First-principles data

[PBEsol] silicon-III: atomic volume = 18.0 Å³/atom; vs experiment: volume = 18.26 Å³/atom (diffraction)
[PBE] BaGaIn2NaP4 [P-42m, tetragonal]: atomic volume = 28.6 Å³/atom
[PBEsol] CoRuSb2Si2 [R3m, rhombohedral], biaxially strained by -0.5% in the (0001) plane: atomic volume = 17.1 Å³/atom
[vdW-DF-C09] B1 aluminum nitride, under 3 GPa: atomic volume = 8.4 Å³/atom; vs experiment: AlN (P63mc) at ambient pressure: volume = 10.43 Å³/atom (diffraction)